First-principles data

SrRuO3 (Cmmm) | DFT-r2SCAN | volume: 12.0 Å³ per atom [experimental value: SrRuO3 (Pnma): volume 12.08 Å³/atom (diffraction)]
Sc4W2In3C3 (C2/c) | DFT-r2SCAN | field gradient Vzz (W): 19.8 ×10²¹ V/m² | field gradient's asymmetry (W): 0.45